With DFT-PBEsol, we obtain for Pd2Mo [I4/mmm] a cell volume per atom of 15 Å^3/atom. Calculations on RhBaSi [P213] (-1% biaxial strain in the (110) plane) with CHGNet 0.3.0 (machine-learned potential) yield a cell volume per atom of 25 Å^3/atom. Calculations on ZnCa2Te3 [Immm] with DFT-PBEsol yield a harmonic mean of the directional hole effective masses of 0.252 m₀, a VRH shear modulus G of 12.56 GPa, an aggregate Young's modulus Y (VRH) of 34.45 GPa, a Poisson's ratio νH in the Hill approximation of 0.371 and a longitudinal wave velocity of the polycrystalline aggregate of 3.466 km s⁻¹. Calculations on N2O [Pnma] with GAM (remark: doubtful) yield a harmonic mean of the directional hole effective masses of 4.261 m₀. Calculations on Ta2BaS6 [C2/m] (+1% biaxial strain in the (100) plane) with r²SCANh yield a theoretical VBM–CBM gap of 2.0 eV. With DFT-HSE06, we obtain for LiLa2TaO6 [P21/c] (at 12 GPa) (remark: doubtful) a CBM effective mass of 0.98 m₀. Calculations on Pt5CuSi [P4/mmm] with SG4 yield an elastic stiffness coefficient c33 of 316.5 GPa, an elastic stiffness coefficient c44 of 93.29 GPa, a Poisson's ratio νH in the Hill approximation of 0.347, a longitudinal wave velocity of the polycrystalline aggregate of 4.556 km s⁻¹, a transverse acoustic velocity vT in polycrystalline form of 2.204 km s⁻¹ and an elastic Debye temperature θD of 301.1 K. Calculations on Hf2Si3N5 [I4/mmm] with SevenNet-0 (machine-learned potential) yield a cell volume per atom of 10 Å^3/atom. Calculations on ZnCd3Te4 [Pm-3m] with DFT-HSE06 yield a Poisson's ratio νH in the Hill approximation of 0.325, a longitudinal wave velocity of the polycrystalline aggregate of 3.437 km s⁻¹, a transverse acoustic velocity vT in polycrystalline form of 1.750 km s⁻¹ and an elastic Debye temperature θD of 194.4 K. With DFT-r2SCAN, we obtain for Ti2SiGeO8 [I-4m2] a CBM effective mass of 3.58 m₀. With r²SCAN+D3(BJ), we obtain for C2HgN2Se2 [C2/m] a harmonic mean of the directional hole effective masses of 0.981 m₀. Calculations on Nb2WMo [P4/mmm] with DFT (LDA) yield a cell volume per atom of 16 Å^3/atom. With DFT-PBEsol, we obtain for Ni4Nb3 [I4/mmm] a cell volume per atom of 14 Å^3/atom. Calculations on Ni4B3 [Pnma] (at 6 GPa) with SCAN yield an electronic DOS in a window of about ±0.4 eV centered on the Fermi energy of 0.320 states/eV per atom. With MGGAC, we obtain for TiSrO3 [Amm2] (on the lattice of BaTiO3) a CBM effective mass of 0.86 m₀. Experimentally, TiSrO3 (Pm-3m) has an electron mass of 1.5 mₑ (a cyclotron mass, at a low temperature, by quantum oscillations, on electron-doped single crystals). Calculations on Ni3CoSn3 [Cm] with DFT (LDA) (remark: doubtful: it includes the strain energy of another functional's geometry) yield a heat of formation of -0.1 eV per atom. Calculations on CoTaTe2 [P21/c] (at 6 GPa) with GAM yield a theoretical VBM–CBM gap of 0.0 eV. With DFT-r2SCAN, we obtain for Al2In3P3Sb2 [Imm2] (+1% uniaxial strain along [100]) a cell volume per atom of 27 Å^3/atom. With DFT-r2SCAN, we obtain for Nb2ScO6 [P21] (+2% uniaxial strain along [100]) an electronic DOS in a window of about ±0.4 eV centered on the Fermi energy of 0.380 states/eV per atom, an E_strain of 2.257 meV per atom and a uniaxial normal stress (compression negative) of 3.245 GPa. With rVV10, we obtain for C10H6Cl2AgI4N2 [P-1] an electronic DOS in a window of about ±0.4 eV centered on the Fermi energy of 0.131 states/eV per atom. With PET-MAD-S 1.6 (machine-learned potential), we obtain for MgSiSbAs [I212121] a min. optical phonon freq. at Γ (imag. as negative) of 70.97 cm⁻¹. With PET-OMat-S (machine-learned potential), we obtain for Al2Ag2TaGe [I4/mmm] a min. optical phonon freq. at Γ (imag. as negative) of -37.37 cm⁻¹. With DFT-PBEsol, we obtain for PdMn2Cr [Fm-3m] (remark: doubtful) a heat of formation of 0.1 eV per atom. Calculations on Zr2PtS6 [P-31m] (+2% biaxial strain in the (0001) plane) with HSE06+D3 yield a theoretical smallest valence-to-conduction band gap at the same k-point of 2.243 eV, a median energy of optical transitions of 4.976 eV, an E_strain of 6.534 meV per atom and a ⟨σ∥⟩ (tension positive) of 2.381 GPa. With PBEsol+SOC, we obtain for VTaHf2S8 [P3m1] a net magnetization of 0.1 μB per atom. With OFR2, we obtain for TcZnPb2O6 [I4/m] (remark: doubtful: a missing or small moment may come from starting with too little spin, or none) an electronic DOS in a window of about ±0.2 eV centered on the Fermi energy of 0.455 states/eV per atom. With DFT (LDA), we obtain for A15 Mo3Ge a cell volume per atom of 15 Å^3/atom. Calculations on RePtS2Se2 [Cm] with rev-vdW-DF2 yield a cell volume per atom of 20 Å^3/atom. With rev-vdW-DF2, we obtain for BiBr3 [P21/c] (-0.5% uniaxial strain along [010]) a unit-cell parameter a of 6.849 Å, a b lattice parameter of 12.33 Å, a lattice parameter c of 7.163 Å, a ρ of 5.250 g/cm^3, a mean distance to the closest neighbouring atom of 2.890 Å and a minimum distance from Bi to its nearest neighbors of 2.888 Å. Calculations on Li3MoO3F3 [R3] with DFT-PBEsol yield a cell volume per atom of 10 Å^3/atom. Calculations on FeHfGe [P63/mmc] with DFT-PBEsol yield a cell volume per atom of 15 Å^3/atom. Calculations on Hf5ZrO2 [C2] with BEEF-vdW (remark: doubtful: it includes the strain energy of another functional's geometry) yield a heat of formation of -1.4 eV per atom.